layered perovskite KLaTiO4, (001) biaxial strain, ε = +1.6% by r2SCAN → computed band gap E_g 2.84 eV; vs lab value: unstrained KLaTiO4 (P4/nmm): band gap 4.09 eV (powder)
GeSi2N4 (Pm), -3% [001] uniaxial strain, lateral dimensions fixed by HSE06@PBE → computed direct band gap 5.206 eV